Crystal & Symmetry & Functional & Formation energy [eV per atom] & measured \\
\hline
KReN$_{2}$ & R$\bar{3}$m & r2SCAN+rVV10 & -0.4 & - \\
PON & I$\bar{4}$m2 & r2SCAN & -1.3 & PON (alloy, I-42d): formation enthalpy = -371.7 kJ/mol (298 K, high-temperature solution calorimetry in sodium molybdate melt) \\
LiFeSe$_{2}$ & R3m & r2SCAN+rVV10 & -0.7 & - \\
Fe$_{6}$Al$_{2}$C & Fm$\bar{3}$m & r2SCAN & 0.0 & - \\
Li$_{2}$CdCl$_{4}$ & P2$_{1}$/m & r2SCAN+rVV10 & -1.8 & - \\
Ti$_{3}$W$_{2}$O$_{11}$Cl$_{2}$ & P2$_{1}$ & r2SCAN+rVV10 & -2.7 & - \\
EuAg$_{5}$ & P6/mmm & r2SCAN & -0.2 & - \\
AcTiTaO6 & P-31c & HSE06 & -3.3 & - \\
RuPS & P21/c & r2SCAN & -0.8 & - \\
HoVO$_{4}$ & I4$_{1}$/amd & r2SCAN & -3.3 & - \\
K3SbO4 & I-42m & r2SCAN & -1.7 & - \\
ScAuZn & Cmcm & r2SCAN & -0.7 & - \\